[hybrid DFT (HSE06)] ordered PbSe0.375Te0.625 (P-4m2, #115), Al_Pb (site 1 of 4), sublattice concentration 1/16: calculated widest gap near the Fermi level = 0.655 eV, calculated gap between filled and empty levels = 0.000 eV
[hybrid DFT (HSE06)] orthorhombic perovskite strontium hafnate (Pnma, #62), Se_O (site 1 of 2), sublattice concentration 1/24: calculated widest gap near the Fermi level = 4.859 eV, calculated gap between filled and empty levels = 4.859 eV [experimental value: SrHfO3 (Pnma): band gap 6.1 eV (film, spectroscopic ellipsometry)]
[r²SCAN+D3(BJ)] CuSrF4 (I4/mcm, #140), Cl_F, sublattice concentration 1/16: calculated widest gap near the Fermi level = 2.674 eV, calculated gap between filled and empty levels = 1.743 eV
[DFT-LDA] zirconium triselenide (P2_1/m, #11): calculated widest gap near the Fermi level = 0.242 eV, calculated gap between filled and empty levels = 0.242 eV [experimental value: optical gap 1.25 eV (ZrSe3 type)]
[hybrid DFT (HSE06)] ZnCsAs (C2/m, #12): calculated widest gap near the Fermi level = 1.671 eV, calculated gap between filled and empty levels = 1.671 eV
[HSE06+D3(BJ)] ordered ZrBr2.5Cl0.5 (Amm2, #38): calculated widest gap near the Fermi level = 1.450 eV, calculated gap between filled and empty levels = 0.960 eV
[r²SCAN+D3(BJ)] TiAl4GeO10 (Amm2, #38), F_O (next to 2 Al and 1 Ti), sublattice concentration 1/30: calculated widest gap near the Fermi level = 3.449 eV, calculated gap between filled and empty levels = 0.543 eV
[HISS] ordered Sn0.125Ge0.625Si0.25 (Pmm2, #25): calculated widest gap near the Fermi level = 0.843 eV, calculated gap between filled and empty levels = 0.843 eV